First-principles data

| formula | space group | system | functional | cell volume per atom [A^3/atom] | experiment |
|---|---|---|---|---|---|
| SiGe | P3m1, no. 156 | - | hybrid DFT (HSE06) | 21.4 | - |
| Pb3SnSeTe3 | P4/mmm, no. 123 | +2% isotropic strain within the (001) plane | GFN1-xTB (tight binding) | 29.1 | - |
| HgZn3STe3 | R3m, no. 160 | - | Stillinger-Weber (force field) | 27.1 | - |
| purple plague (AuAl2) | - | - | EAM (force field) | 19.9 | volume = 18.00 Å³/atom (diffraction) |